SCAN run on gamma-Bi2WO6 finished: average volume per atom = 14 Å³/atom [measured: volume = 13.53 Å³/atom (296 K, diffraction)]
revPBE run on orthorhombic Eu3Sb4S9 in Pnma, orthorhombic (remark: it relaxed far from the starting structure) finished: average volume per atom = 26 Å³/atom [measured: volume = 24.77 Å³/atom (diffraction)]
RPBE run on cubic perovskite KMnF3 in Pm-3m, cubic finished: average volume per atom = 16 Å³/atom [measured: volume = 14.68 Å³/atom (240 K, diffraction)]
mTASK run on chalcopyrite AgFeSe2, single point on the r2SCAN geometry finished: calculated energy band gap = 1.4 eV [measured: band gap = 0.23 eV (chalcopyrite)]
r²SCAN+D3 run on CaC2 in I4/mmm finished: average volume per atom = 16 Å³/atom [measured: CaC2 (P-1): volume = 16.32 Å³/atom (diffraction)]
MS2 run on α-FeP4 in P21/c, monoclinic finished: average volume per atom = 14 Å³/atom [measured: FeP4 (C2221): volume = 14.13 Å³/atom (diffraction)]
r²SCAN0 run on AgI in F-43m finished: average volume per atom = 36 Å³/atom [measured: volume = 34.31 Å³/atom (diffraction)]
r²SCAN+D4 run on spinel HgCr2Se4 finished: Cr spin moment = 2.93 μ_B [measured: ordered moment = 3 μB (for Cr, 2 K, saturation magnetization per Cr ion)]
r²SCANh run on CaC2-type LuC2 in I4/mmm finished: average volume per atom = 13 Å³/atom
PBEsol run on orthorhombic Cs2CrO4 in Pnma, orthorhombic finished: enthalpy of formation = -2.1 eV atom⁻¹ [measured: formation enthalpy = -341.57 kcal/mol, or -2.116 eV/atom (298 K)]
B3LYP run on monoclinic Tl2TeI6 in P21/c, monoclinic (remark: it relaxed far from the starting structure) finished: enthalpy of formation = -0.4 eV atom⁻¹
r²SCANh run on spessartine garnet Mn3Al2Si3O12 (remark: in its own antiferromagnetic order) finished: magnetization M = 0.0 Bohr magnetons per atom
HSE06 run on UAs2 in P4/nmm finished: enthalpy of formation = -1.1 eV atom⁻¹ [measured: formation enthalpy = -251 kJ/mol (298 K)]
SCAN run on orthorhombic CuSe3Br in Pmna, orthorhombic finished: bulk modulus = 22 GPa
vdW-DF-cx run on D023 HfAl3 finished: enthalpy of formation = -0.4 eV atom⁻¹ [measured: formation enthalpy = -148 kJ/mol (give or take 0.021, at 300 K, by direct drop calorimetry)]
LDA run on TmZn in Pm-3m finished: average volume per atom = 20 Å³/atom [measured: volume = 21.70 Å³/atom (diffraction)]
revPBE run on strontianite (SrCO3) in Pnma, orthorhombic finished: enthalpy of formation = -2.2 eV atom⁻¹ [measured: formation enthalpy = -1218.4 kJ/mol, or -2.5255 eV/atom (298 K)]
PET-OMATPES (a learned potential that was trained on r²SCAN), at its own relaxed structure and not DFT's run on orthorhombic IrS2 in Pnma, orthorhombic finished: enthalpy of formation = -0.5 eV atom⁻¹ [measured: formation enthalpy = -138 kJ/mol]
r²SCAN+D4 run on monoclinic WO2 in P21/c finished: average volume per atom = 11 Å³/atom [measured: volume = 11.09 Å³/atom (diffraction)]
rVV10 run on TaMn2 Laves phase finished: average volume per atom = 13 Å³/atom [measured: volume = 13.26 Å³/atom (diffraction)]
B3LYP run on uvarovite (Ca3Cr2Si3O12) finished: Cr spin moment = 2.47 μ_B
LAK run on Cs2AgInCl6 double perovskite in Fm-3m, cubic finished: unit cell dimension a = 10.591 angstrom [measured: a = 10.481 Å (cubic double perovskite (elpasolite), powder XRD)]
r²SCAN+U run on rhombohedral LuFe2O4 in R-3m, rhombohedral finished: average volume per atom = 12 Å³/atom [measured: volume = 12.34 Å³/atom (diffraction)]
r²SCAN+D4 run on TmPO4 in I41/amd (remark: the highest polar mode's) finished: zone-centre transverse optical phonon frequency = 1073 cm-1